When double perovskite Ba2YMoO6 is calculated with r²SCAN, the mean atomic volume is 14.8 Å³/atom.

When MoZn3 [Pm-3m] is calculated with revTPSS, the mean atomic volume is 13.7 Å³/atom.

We ran r²SCAN0 on monoclinic scandium oxyfluoride [#14] and found that its mean atomic volume is 11.3 Å³/atom. Measurements on it find a volume of 11.46 Å³/atom (diffraction).

When LuMn6Sn6 intermetallic [#191] is calculated with r²SCAN, the mean atomic volume is 19.0 Å³/atom.

When 1T'-tantalum ditelluride [#12] is calculated with r²SCAN+D4, the mean atomic volume is 27.1 Å³/atom. Experimentally, it has a volume of 26.32 Å³/atom (diffraction).

We ran r²SCAN+rVV10 on Ga1 P1 S1 Zn1 [#160] and found that its mean atomic volume is 19.8 Å³/atom.

When Au5Cd8 intermetallic [#121] (nonmagnetic calculation) is calculated with r²SCAN, the mean atomic volume is 19.6 Å³/atom.

When the gold tin arsenide AuSn5As4 [#139] is calculated with r²SCAN+rVV10, the mean atomic volume is 23.3 Å³/atom.

We ran r²SCAN on YS2 [P21/c] and found that its mean atomic volume is 20.2 Å³/atom.

When ordered Sr0.5Ca0.5AlSiN3 [#1] is calculated with r²SCAN, the mean atomic volume is 12.0 Å³/atom.

When Ca5Ge3 [I4/mcm] is calculated with r²SCAN, the mean atomic volume is 27.4 Å³/atom. In the lab, Ca5Ge3 (I4/mcm) shows a volume of 27.69 Å³/atom (diffraction).

When InNbS2 [P-6m2] is calculated with r²SCAN+rVV10, the mean atomic volume is 20.4 Å³/atom.